| crystal | space group | case | functional | result | measured |
|---|---|---|---|---|---|
| CdHg3SeTe3 | P4/mmm | - | DFT (PBEsol) | density of states within about 0.2 eV of the Fermi level 0.508 states/eV per atom | - |
| α-NaOH | Cmcm | - | DFT (PBE) | mean electron effective mass 0.49 electron masses | - |
| WRu3 | Pmmm | - | DFT (PBEsol) | density 14.49 g/cm³; mean distance to the nearest neighbour 2.671 Å; lattice constant a 2.714 Å; lattice constant b 3.781 Å; lattice constant c 5.440 Å; mean distance from the Ru site to its 8 nearest neighbours 2.684 Å | - |
| Cs2Pb2Cl3Br3 | Pmmm | +2.4% uniaxial deformation along [010] | DFT (PBE) | theoretical band gap 1.56 eV | unstrained CsPbBr1.5Cl1.5 (alloy, Pnma): band gap = 2.6 eV (diffuse reflectance) |
| ZrRuCo5Ge6 | Cmm2 | (010) biaxial strain, ε∥ = +3%, ε⊥ = 0 | DFT (PBEsol) | density of states within about 0.4 eV of the Fermi level 0.860 states/eV per atom; energy relative to the unstrained cell 32.93 meV/atom; mean in-plane stress, positive in tension 12.31 GPa | - |
| BaPO3 | P21/c | - | MACE-MPA-0 (machine-learned potential) | formation energy -2.79 eV per atom | - |
| GeSe (germanium selenide) | - | nanosheet | HSE06@PBE | electron affinity 3.23 eV | - |
| T′-lanthanum cuprate | - | - | DFT (PBEsol) | density 6.851 g/cm³; mean distance to the nearest neighbour 2.195 Å; lattice constant a 3.964 Å; lattice constant c 12.51 Å; mean distance from the Cu site to its 4 nearest neighbours 1.982 Å | a = 3.81, c = 13.18 Å (tetragonal); La2CuO4 (Cmce): density = 7.03 g/cm³ (single crystal, annealed in N2) |
| ZrTi3Si4 | Pmmm | +2% uniaxial strain along [100] | DFT (PBEsol) | lattice constant a 3.758 Å; lattice constant b 4.211 Å; lattice constant c 7.605 Å; density 4.790 g/cm³; mean distance to the nearest neighbour 2.650 Å; shortest distance from Ti to its first shell of neighbours 2.620 Å | - |
| rock-salt ZrC | Fm-3m | - | SCAN | volume 13.0 Å³ per atom | volume = 12.98 Å³/atom (298 K, diffraction) |
| Y2Hf2O5Se2 | I4/mmm | at 4 GPa | mBJ | hole mass (harmonic mean over directions) 0.649 m_e | - |
| WMoSe2Te2 | P3m1 | - | r2SCAN meta-GGA | theoretical smallest direct gap 1.276 eV | - |